Computed values

We ran r2SCAN+D3(BJ) on C2H7NS (space group Cc) and found that its atomic volume is 9.3 Å³ per atom. In experiments on it, the volume is 9.54 Å³/atom (193 K, diffraction). We ran r²SCAN on TaNb2Cr4Mo (space group Pmmm) and found that its atomic volume is 14.4 Å³ per atom. When CrCo8 (space group I4/mmm) (+1.6% axial strain in the [100] direction) is calculated with MEAM (force field), the atomic volume is 11.1 Å³ per atom. When AgHF2 (space group P63/mmc) (biaxially strained by +1.6% in the (0001) plane) is calculated with r²SCAN, the atomic volume is 14.1 Å³ per atom.